Computed values

monoclinic ordered Sn0.125Ge0.125Si0.75 (Pm), uniaxial strain ε = +0.75% along [010] by BLYP => calculated band-gap energy 0.44 eV
rhombohedral ordered PbS0.75Se0.25 (R-3m), P = 6 GPa by DFT (PBE) (remark: doubtful: the gap is so narrow that the bands may be crossed or inverted) => calculated band-gap energy 0.13 eV
hexagonal Al3V3P8 (P-6) by DFT (PBEsol) => calculated band-gap energy 0.00 eV
HfSSe (R3m) by PBE0@PBE => calculated band-gap energy 1.68 eV
monoclinic Cu2SnTe3 (Cc) by DFT (PBE) => calculated band-gap energy 0.00 eV
rhombohedral ScIn2AlO6 (R3), biaxially strained by -2.4% in the (0001) plane by vdW-DF2 => calculated band-gap energy 3.16 eV
monoclinic bismuth monochloride (BiCl) (C2/m) by HSE06@PBE => calculated band-gap energy 0.87 eV
CdCuO2 (R3m), -0.5% uniaxial strain along [0001] by WC => calculated band-gap energy 0.00 eV
hexagonal zinc telluride (ZnTe) (P6_3mc) by DFT-LDA => calculated band-gap energy 1.11 eV; vs observed: ZnTe (F-43m): band gap = 2.2 eV (approximate)
trigonal ZrTa5C6 (P-3m1) by DFT (PBE) => calculated band-gap energy 0.00 eV
NiAs-type CrTe (P63/mmc), no spin by r2SCAN meta-GGA => calculated band-gap energy 0.00 eV; vs observed: CrTe (B8_1 (NiAs type), P63/mmc): band gap = 0 eV (metallic, no gap)
tetragonal BaAl2HfO6 (P4/mmm) by DFT (PBEsol) => calculated band-gap energy 2.05 eV
trigonal ordered In0.75Ga0.25Se0.5S0.5 (P3m1), biaxially strained by -3% in the (0001) plane by GW (G0W0@PBE) => calculated band-gap energy 1.91 eV
Sc2Sb2SeTe5 (Cm) by mBJ => calculated band-gap energy 0.41 eV
vacancy-ordered double perovskite cesium hexachlorostannate(IV) by PBE0@PBE => calculated band-gap energy 4.72 eV; vs observed: optical gap = 4.39 eV (powder, UV-vis absorption edge)
Zr3Cl4F2, sheet, +1.5% uniaxial strain in its plane, at right angles to a shortest lattice vector by AM05 => calculated band-gap energy 1.11 eV
W3S4Se2, sheet, +3% uniaxial strain along a shortest lattice vector by GFN1-xTB (tight binding) => calculated band-gap energy 1.90 eV
hexagonal VSeTe (P-6m2), biaxially strained by -2.4% in the (0001) plane by DFT-LDA => calculated band-gap energy 0.00 eV
orthorhombic BaAg2SnSe4 (I222), +3% [001] uniaxial strain, lateral dimensions fixed by DFT (PBE) => calculated band-gap energy 0.28 eV; vs observed: unstrained BaAg2SnSe4 (I222): band gap = 1.42 eV (298 K, diffuse reflectance)
beta-silicon nitride, biaxially strained by -1.5% in the (10-10) plane by HSE06@PBE => calculated band-gap energy 5.99 eV; vs observed: unstrained Si3N4 (amorphous): band gap = 5.0 eV (stoichiometric)
ordered Mo0.25W0.75Se1.5Te0.5, two-dimensional structure, uniaxial strain ε_yy = +2%, y in-plane and ⊥ shortest lattice vector by r2SCAN meta-GGA => calculated band-gap energy 1.48 eV
Hf2Ag (I4/mmm), +3% biaxial strain in the (001) plane by DFT (PBEsol) => calculated band-gap energy 0.00 eV
HfTe2 (P-3m1) by HSE03 => calculated band-gap energy 0.00 eV
Ge4SSe2Te (Pm), +4.5% uniaxial strain along [001], other dimensions held by DFT-LDA => calculated band-gap energy 0.54 eV